{"compound": "Cs2Te", "space_group": "Pnma", "method": "DFT (r2SCAN)", "mean atomic volume [A^3/atom]": 53.2}
{"compound": "V₂Mn₃O₈", "space_group": "P-1, #2", "system": "on the lattice of Zn3V2O8", "method": "vdW-DF-cx", "net magnetization [Bohr magnetons per atom]": 1.15}
{"compound": "In₂Si₂O₇", "space_group": "P2₁/c, #14", "method": "DFT (r2SCAN)", "crystallographic density D_x [g/cm³]": 5.057, "mean nearest-neighbour distance [Å]": 1.713, "cell length a [Å]": 4.704, "lattice parameter b [Å]": 10.35, "c [Å]": 5.410, "β angle of the conventional unit cell [°]": 97.03, "lab value": "In2Si2O7 (C2/m): density = 5112 kg/m³"}
{"compound": "Pt₂HfSe₅Te", "space_group": "P3m1, #156", "system": "-1.6% biaxial strain in the (0001) plane", "method": "r2SCAN+D3(BJ)", "strain along the (0001) plane normal [%]": 2.551}
{"compound": "AlGa₃InP₅", "space_group": "R3m, #160", "system": "on the lattice of InGa3AlAs5", "method": "hybrid DFT (HSE06)", "calculated minimum direct band gap [eV]": 1.353}
{"compound": "Ga₂MoTa₃C₂", "space_group": "P3m1, #156", "method": "rev-vdW-DF2", "average DOS within approximately ±0.2 eV of the Fermi level [states/eV per atom]": 0.440}
{"compound": "AlInSc₂C", "space_group": "P4/mmm, #123", "method": "rMS-RPBEl", "average DOS within approximately ±0.2 eV of the Fermi level [states/eV per atom]": 0.172}
{"compound": "AgAcOSe", "space_group": "P4/nmm, #129", "method": "DFT (LDA)", "formation energy per atom [eV/atom]": -2.16}
{"compound": "Zn2BrCl3", "space_group": "Fmm2", "method": "HSE06+D3(BJ)", "G_H [GPa]": 9.99, "aggregate Young's modulus Y (VRH) [GPa]": 25.58, "Γ-point frequency of the computational cell's topmost phonon branch [cm-1]": 308.5, "ΔE_mix vs. P42/nmc ZnCl₂ and P42/nmc ZnBr₂ [meV per atom]": 3.058, "Poisson's ratio (Hill)": 0.280}
{"compound": "BiSbSe₂Te", "space_group": "P2₁/m, #11", "system": "at 1 GPa", "method": "HSE06+D3(BJ)", "calculated minimum direct band gap [eV]": 0.688, "lab value": "BiSbSe2Te (alloy, R-3m) at ambient pressure: band gap = 0.26 eV (5 K, onset of infrared transmittance)"}
{"compound": "Cs2RbRhF6", "space_group": "R-3", "method": "DFT (r2SCAN)", "remark": "doubtful", "electron effective mass [m₀]": 2.08}
{"compound": "InPSSe₃", "space_group": "P1, #1", "method": "DFT (r2SCAN)", "calculated minimum direct band gap [eV]": 2.357}
{"compound": "AlIn₂BSb₄", "space_group": "P-42m, #111", "method": "DFT (r2SCAN)", "formation energy per atom [eV/atom]": 0.04}
{"compound": "Hg₂Cd₂MgSe₅", "space_group": "R3m, #160", "method": "DFT (r2SCAN)", "crystallographic density D_x [g/cm³]": 6.068, "mean nearest-neighbour distance [Å]": 2.637, "cell length a [Å]": 4.331, "c [Å]": 52.82, "⟨d_NN⟩ (Se site, 4-fold coordination) [Å]": 2.649}
{"compound": "PtN₂O₂", "space_group": "R-3m, #166", "system": "at 1 GPa", "method": "CAM-B3LYP+SOC", "calculated VBM–CBM gap [eV]": 6.68}
{"compound": "K₂LiNaS₂", "space_group": "C2, #5", "method": "MS-PBEl", "electron effective mass [m₀]": 0.35}
{"compound": "InGa2SbAs2", "space_group": "Cm", "method": "DFT (PBEsol)", "G_H [GPa]": 32.47, "aggregate Young's modulus Y (VRH) [GPa]": 82.04, "Poisson's ratio (Hill)": 0.263, "empirically estimated Vickers hardness [GPa]": 4.903, "longitudinal wave velocity of the polycrystalline aggregate [km/s]": 4.279, "polycrystalline shear wave velocity [km/s]": 2.425}
{"compound": "Cd₃ZnO₂S₂", "space_group": "C2, #5", "method": "MACE-MPA-0+D3(BJ) (machine-learned potential)", "bulk elastic modulus [GPa]": 81}
{"compound": "InS", "space_group": "P6₃/mmc, #194", "method": "r2SCAN+D3(BJ)", "lowest Γ-point phonon frequency excluding acoustic modes (imaginary reported as negative) [cm-1]": 20.27}
{"compound": "ScSr₂SbO₆", "space_group": "R-3, #148", "method": "DFT (PBEsol)", "direction-averaged optical dielectric constant": 4.283, "n_∞ (orientational average)": 2.070, "birefringence (n_e − n_o)": -0.021}
{"compound": "InRu₂Ti", "space_group": "Fm-3m, #225", "method": "rev-vdW-DF2", "average DOS within approximately ±0.2 eV of the Fermi level [states/eV per atom]": 1.054, "⟨v_F⟩ [10⁵ m/s]": 2.729}
{"compound": "RhVSb", "space_group": "F-43m, #216", "system": "at 2.5 GPa", "method": "DFT (LDA)", "net magnetization [Bohr magnetons per atom]": 0.33}
{"compound": "AuRbCsP", "space_group": "P2₁/m, #11", "method": "r2SCAN+D3(BJ)-ATM", "formation energy per atom [eV/atom]": -0.58}
{"compound": "Sr3Ga3Ge2SbO14", "space_group": "P321", "method": "DD-r2SCANH+SOC", "calculated minimum direct band gap [eV]": 6.877}